DFT results

Formula	Space group	Theory	Remark	Calculated band gap [eV]	observed
ZnBeTe2	I-42d	HSE06 hybrid DFT	-	2.81	-
Ge3Ir2Te3	No. 148	r2SCAN meta-GGA	-	0.86	-
RaMg2As2O8	No. 148	DD-r2SCANH with spin-orbit coupling	-	7.57	-
Pd5Hf	No. 65	r2SCAN meta-GGA	-	0.00	-
PbGe2O6	P-31m	HSE06 hybrid DFT	-	1.65	-
Ca3Fe2Re2O12	P1	r2SCAN+U	-	0.65	-
Cu3Tb7Te12	No. 157	HSE06 hybrid DFT	4f levels left out	1.03	-
Y2Te3	Fddd	HSE06 hybrid DFT	-	1.29	-
GaCdAgTe3	No. 9	r2SCAN+rVV10	-	0.58	-
AgCd2AlO4	Pmn21	B3LYP	-	2.07	-
Th3N4	No. 166	HSE06+D3	-	2.30	band gap 1.7 eV
monazite-type YPO4	-	HSE06 hybrid DFT	-	7.62	YPO4 (I41/amd): optical gap 8.55 eV (powder, 7 K, exciton peak in VUV luminescence excitation spectrum)
NaYGeO4	Pnma	DD-r2SCANH with spin-orbit coupling	-	7.31	-
zinc-blende BeSe	-	HSE06 hybrid DFT	-	3.50	band gap 4.2 eV
Th4Ce3O14	No. 12	HSE06 hybrid DFT	-	3.47	-
AuI2	No. 2	r2SCAN+rVV10	-	0.30	-
NbMgSmCaO6	No. 7	r2SCAN meta-GGA	4f levels left out	4.30	-
CsPt2Se3	R-3m	HSE06 hybrid DFT	-	1.77	-
TaTiCaNaO6	No. 4	HSE06 hybrid DFT	-	4.30	-
LiGeF3	No. 160	HSE06 with spin-orbit coupling	-	5.91	-
InYS3	No. 62	HSE06 hybrid DFT	-	2.65	-
Ag2CdSiTe3Se	Cm	r2SCAN+rVV10	-	0.68	-
Sc2LaS4	No. 62	r2SCAN meta-GGA	-	0.00	-
BeHg3Se4	No. 215	r2SCAN+rVV10	-	0.31	-